Calculated properties

GeHgSe2 in Pmn2_1 was studied in DFT (PBE) (remark: doubtful: it relaxed to a cell whose proportions differ from the given one's by over 8%), where its volume equals 26.3 Å³ per atom.
Within PET-OMAD-S (machine-learned potential), AuCu3Sn4 in P2/m is found to have a volume of 19.3 Å³ per atom.
lanthanum niobate (LaNbO4) in I4_1/a (+1% (001) biaxial strain) was studied in r2SCAN meta-GGA, where its volume equals 14.3 Å³ per atom. Experimentally, unstrained LaNbO4 (C2/c) has a volume of 13.95 Å³/atom (diffraction).
Within PET-MAD-S 1.6 (machine-learned potential), Nowotny–Juza lithium zinc phosphide (uniaxial strain ∥ [110]: +0.75%) is found to have a volume of 15.6 Å³ per atom. Measurements on unstrained LiZnP (F-43m) find a volume of 16.08 Å³/atom (diffraction).
Within DFT (PBE), C2PdSc in P4/nmm is found to have a volume of 12.2 Å³ per atom.
Within Stillinger-Weber (force field), ordered CdSe0.5Te0.5 in R3m (-2% (0001) biaxial strain) is found to have a volume of 29.9 Å³ per atom.
AlB7P8 in P-6m2 was studied in PBE+D3(BJ), where its volume equals 16.8 Å³ per atom.
Within DFT (PBE), scheelite-type CaMoO4 in I41/a is found to have a volume of 13.5 Å³ per atom. As measured, it has a volume of 12.98 Å³/atom (diffraction).
silicon dioxide (SiO2) in P1 was studied in DFT (PBEsol), where its volume equals 17.3 Å³ per atom. When SiO2 (P1) is measured, the volume is 14.74 Å³/atom (diffraction).
CoRu in Cmmm was studied in DFT (PBE), where its volume equals 13.0 Å³ per atom.
Within PBEsol+D3(BJ), ordered In0.5Ga0.5P0.25As0.5Sb0.25 in Pmm2 (uniaxial strain ∥ [001]: -0.8%) is found to have a volume of 25.3 Å³ per atom.
Within SevenNet-l3i5 (machine-learned potential), MoRu3 in P6_3/mmc (+1.5% (0001) biaxial strain) is found to have a volume of 14.6 Å³ per atom.
CsP2W2 in I4/mmm was studied in MACE-MPA-0 (machine-learned potential), where its volume equals 22.4 Å³ per atom.
Within PET-MAD-S 1.6 (machine-learned potential), AsBi2In2Lu in P-6m2 (P = 1 GPa) is found to have a volume of 35.0 Å³ per atom.
Within PET-MAD-S 1.6 (machine-learned potential), Ag3Sb in Pmmn (+3% (010) biaxial strain) is found to have a volume of 19.9 Å³ per atom. Measurements on unstrained Ag3Sb (Pmmn) find a volume of 19.03 Å³/atom (diffraction).
Within r2SCAN meta-GGA, rock-salt sodium iodide is found to have a volume of 33.5 Å³ per atom. In the lab, it shows a volume of 33.90 Å³/atom (diffraction).
BiO4Sc in I-4 was studied in DFT (PBEsol), where its volume equals 26.7 Å³ per atom.
Within DFT (PBEsol), LiMgAuSn in F-43m is found to have a volume of 18.0 Å³ per atom. In the lab, LiMgAuSn (F-43m) shows a volume of 16.89 Å³/atom (diffraction).
Within r2SCAN meta-GGA, ordered Hf0.25Zr0.75Se2 in Amm2 is found to have a volume of 24.0 Å³ per atom.
AlC6Ta8Zr in P-6m2 was studied in DFT (PBEsol), where its volume equals 13.0 Å³ per atom.
Within DFT (PBE), ordered Sc0.8Al0.2N in R-3m is found to have a volume of 10.9 Å³ per atom.
Ge3MnS2Se2 in Imm2 was studied in MACE-MPA-0 (machine-learned potential), where its volume equals 20.8 Å³ per atom.
Within DFT (PBEsol), Cs3Rb5O4 in Cm (Cm order with 58% unlike pairs) is found to have a volume of 32.5 Å³ per atom.
Within DFT (PBEsol), NbO5Ta in Cmmm is found to have a volume of 18.8 Å³ per atom.